Simulation summary

Q: What does SCAN give for Si3C2Ge (space group P3m1) (remark: doubtful: it includes the strain energy of another functional's geometry)?
A: The formation energy per atom is 0.1 eV/atom.

Q: What does LAK give for ScGaO3 (space group P6_3/mmc, No. 194)?
A: The electron band mass is 0.40 m0.

Q: What does PET-OMAD-S (machine-learned potential) give for half-Heusler TiCoAs (space group F-43m) (+1.5% shear strain between [001] and [110])?
A: The wavenumber of the lowest-lying optical phonon at the Brillouin zone centre (negative if imaginary) is 241.7 cm⁻¹.

Q: What does r²SCAN give for AlGa2N3 (space group P3m1, No. 156)?
A: The C33 is 433.9 GPa, the C44 is 100.8 GPa, the Poisson's ratio (Hill) is 0.255, the empirical-model Hv is 17.88 GPa, the longitudinal wave velocity of the polycrystalline aggregate is 8.315 km s⁻¹ and the transverse sound velocity v_t of the polycrystalline aggregate is 4.771 km s⁻¹.

Task: estimate the PBE+D3(BJ) result for In8Te3Se3S2 (space group P3m1) (-1.2% uniaxial strain along [1-100]).
Answer: computed band gap 0.2 eV

Task: estimate the SevenNet-l3i5 (machine-learned potential) result for Hf5Al2C3 (space group R-3m, No. 166).
Answer: formation energy per atom -0.8 eV/atom

Q: What does PBEsol give for Cr3GaB4 (space group Pmmm, No. 47) (+3.6% (001) biaxial strain)?
A: The average volume per atom is 9 Å³/atom.

Q: What does PBEsol give for cubic perovskite BaZrO3 (uniaxially strained by +2.4% along [111], zero transverse strain) (remark: without LO-TO splitting)?
A: The highest phonon wavenumber at q = 0 (without LO–TO splitting) is 480 cm⁻¹.
In experiments on unstrained BaZrO3 (cubic perovskite, Pm-3m), the highest zone-centre phonon is 516 cm⁻¹ (single crystal, infrared reflectivity with Kramers-Kronig analysis).

Q: What does PBE give for GaAlP2 (space group R3m) (remark: doubtful)?
A: The static k value is 13.

Task: estimate the PET-OMAD-S (machine-learned potential) result for Cs2HgGeCl6 (space group Amm2, No. 38).
Answer: B_0 23 GPa

Task: estimate the WC result for Mg4SeTe3 (space group P3m1) (-0.5% biaxial strain in the (0001) plane).
Answer: computed minimum direct band gap 1.994 eV

Q: What does PBEsol give for Ca6ZrO8 (space group Fm-3m, No. 225) (remark: without LO-TO splitting)?
A: The highest phonon wavenumber at q = 0 (without LO–TO splitting) is 597 cm⁻¹.

Task: estimate the LDA result for GeF2 (space group P4_2/mnm, No. 136) (remark: doubtful: it includes the strain energy of another functional's geometry).
Answer: E − E(P212121) 144.3 meV/atom

Q: What does r²SCAN give for ZrTi2N3 (space group C2/m, No. 12) ((010) in-plane biaxial strain of +2.4%, no out-of-plane cell relaxation)?
A: The density of states within about 0.4 eV of the Fermi energy is 0.411 states/eV per atom, the strain energy is 22.33 meV/atom and the mean in-plane normal stress in the tension-positive convention is 13.79 GPa.

Q: What does LDA give for YSc2Ga2N5 (space group I4mm, No. 107) (keeping the YSc2In2N5 lattice)?
A: The computed band gap is 0.0 eV.

Q: What does PBE give for TiRu2Al (space group P4/mmm) (+3% uniaxial strain along [001], other dimensions held) (remark: without LO-TO splitting)?
A: The highest phonon wavenumber at q = 0 (without LO–TO splitting) is 321 cm⁻¹.

Task: estimate the MACE-MPA-0 (machine-learned potential) result for In2AlNP2 (space group P3m1, No. 156).
Answer: VRH shear modulus G 33.93 GPa, isotropic Young's modulus in the Voigt–Reuss–Hill (VRH) scheme 89.39 GPa, C11 140.4 GPa, C12 56.74 GPa, C13 48.43 GPa and C33 145.5 GPa

Task: estimate the PET-OMat-S (machine-learned potential) result for MgBi2 (space group Cmcm, No. 63).
Answer: formation energy per atom 0.0 eV/atom

Q: What does PBE give for CsVBr3 (space group P6_3/mmc, No. 194) (treated as non-magnetic) (remark: doubtful: it includes the strain energy of another functional's geometry)?
A: The energy relative to the ferromagnetically initialized configuration is 1295 meV per V atom.

Task: estimate the PBE result for an isolated sheet of WReS4 (-2% in-plane uniaxial strain perpendicular to the shortest lattice vector).
Answer: density of states within about 0.2 eV of the Fermi energy 0.488 states/eV per atom

Task: estimate the rev-vdW-DF2 result for TlAl2CAs (space group P4mm).
Answer: computed band gap 0.0 eV

Task: estimate the PBEsol result for pretulite (ScPO4) (uniaxial [110] strain of -1.5%).
Answer: m_h* (harmonic average over directions) 2.393 m0, strain energy 0.892 meV/atom and uniaxial stress σ (positive in tension) -1.700 GPa

Task: estimate the HSE06 result for a sheet of CdCl2.
Answer: E_vac − E_CBM 3.6 eV

Q: What does PET-OMAD-S (machine-learned potential) give for ZrW2N3 (space group P-3m1, No. 164) (remark: without LO-TO splitting)?
A: The highest phonon wavenumber at q = 0 (without LO–TO splitting) is 615 cm⁻¹.

Task: estimate the LDA result for ordered In0.5Al0.5N (space group P3m1, No. 156).
Answer: B_0 167 GPa

Task: estimate the Stillinger-Weber (force field) result for an isolated sheet of WS2 (+2% in-plane uniaxial strain perpendicular to the shortest lattice vector).
Answer: strain energy 4.253 meV/atom and uniaxial stress (tension positive) 2.388 N/m

Q: What does r2SCAN+D4 give for beta-InSe?
A: The computed band gap is 0.9 eV.
In experiments on InSe (P63/mmc), the band gap is 1.34 eV (single crystal, 17 K, optical absorption edge).

Q: What does r²SCAN give for In2Ga3AlSb6 (space group P3m1, No. 156) (+0.5% (0001) biaxial strain)?
A: The average volume per atom is 31 Å³/atom.

Task: estimate the optB88-vdW result for HfN (space group F-43m, No. 216) (remark: without LO-TO splitting).
Answer: highest phonon wavenumber at q = 0 (without LO–TO splitting) 495 cm⁻¹

Q: What does PBE give for In2O2Te (space group I4/mmm, No. 139) (keeping the Bi2O2Te lattice)?
A: The density of states within about 0.2 eV of the Fermi energy is 0.466 states/eV per atom.

Q: What does PBEsol give for Ge5C3 (space group P3m1, No. 156)?
A: The crystallographic density D_x is 5.629 g/cc, the mean nearest-neighbour distance is 2.035 angstrom, the a-axis lattice constant is 3.166 angstrom, the c-axis lattice parameter is 13.57 angstrom and the average distance from the C site to its 4 nearest neighbors is 1.962 angstrom.

Q: What does PET-MAD-S 1.6 (machine-learned potential) give for CoCdB2 (space group Amm2, No. 38)?
A: The average volume per atom is 11 Å³/atom.